DFT results

compound  space group  case  theory  result  experiment
cubic PtAlSn  F-43m  -  DFT (r2SCAN)  D(E) averaged from about 0.2 eV below to about 0.2 eV above EF 0.321 states/eV per atom; average band velocity magnitude at EF 10.46 10⁵ m/s  -
tetragonal Ag2AlBTe4  I-4  -  DD-r2SCANH  calculated bandgap 2.18 eV  -
Al2AsSb  R3m  +1% uniaxial strain along [11-20], other dimensions held  CAM-B3LYP  calculated minimum vertical band gap 3.711 eV  -
orthorhombic Ta2Zr3  Fmmm  -  DFT-PBEsol  D(E) averaged from about 0.2 eV below to about 0.2 eV above EF 1.555 states/eV per atom; polycrystalline shear modulus in the Voigt-Reuss-Hill approximation 21.11 GPa; Hill Young's modulus EH 59.82 GPa; polycrystalline Poisson's ratio ν (Hill average) 0.416; polycrystalline longitudinal sound velocity 3.750 km/s; shear sound speed (polycrystalline) 1.418 km/s  -
rhombohedral HfSi5C6  R3  +3% equibiaxial strain in (0001)  rMS-RPBEl  average volume per atom 11.8 Å³ per atom  -
orthorhombic Ti3W5  Cmmm  -  hybrid DFT (HSE06)  D(E) averaged from about 0.2 eV below to about 0.2 eV above EF 1.006 states/eV per atom  -
Nb3Ta2Mo2  R-3m  -  DFT-PBEsol  frequency of the lowest Γ-point optical mode (negative values denote imaginary frequencies) 116.1 cm-1; phonon contribution to the basal-plane electrical resistivity at 300 K 12.55 uOhm cm; ρc (phonon-limited, 300 K) 13.76 uOhm cm; λe-ph 0.587; electron mean free path at 300 K 5.872 nm  -
trigonal MgZrTeO6  P312  +3% equibiaxial strain in (11-20)  DFT (r2SCAN)  E_strained − E_unstrained 10.89 meV/atom; mean biaxial stress (tension positive) 4.145 GPa  -
HgAl2  Fm-3m  on the lattice of AuAl2  DFT (r2SCAN)  calculated bandgap 0.00 eV  -
orthorhombic LaPt4Zn  Cmmm  -  hybrid DFT (HSE06)  D(E) averaged from about 0.2 eV below to about 0.2 eV above EF 0.350 states/eV per atom; polycrystalline shear modulus in the Voigt-Reuss-Hill approximation 59.79 GPa; Hill Young's modulus EH 159.9 GPa; polycrystalline Poisson's ratio ν (Hill average) 0.337; polycrystalline longitudinal sound velocity 4.042 km/s; shear sound speed (polycrystalline) 2.003 km/s  -
Rb3AsO4  P63  -  DFT-PBEsol  bulk elastic modulus 10 GPa  -
trigonal Cs2NaIrCl6  P-3m1  -  DFT-PBEsol  direction-averaged hole mass mh (harmonic mean) 3.167 m₀; polycrystalline shear modulus in the Voigt-Reuss-Hill approximation 6.21 GPa; Hill Young's modulus EH 15.09 GPa; c11 23.13 GPa; c12 6.69 GPa  -
FrRb2TaO4  I-42m  +2% biaxial strain in the (001) plane, other dimensions held  hybrid DFT (HSE06)  calculated bandgap 4.68 eV  -
L12 Pd3Sn  Pm-3m  +3.6% biaxial strain in the (001) plane  DFT (r2SCAN)  average volume per atom 16.5 Å³ per atom  unstrained Pd3Sn (Pm-3m): volume = 15.71 Å³/atom (diffraction)
trigonal Pt3Se4Te2  P-3m1  -  r2SCAN+rVV10  D(E) averaged from about 0.2 eV below to about 0.2 eV above EF 0.251 states/eV per atom  -
Y2HfP3  I4/mmm  -  rev-vdW-DF2  formation enthalpy -1.55 eV per atom  -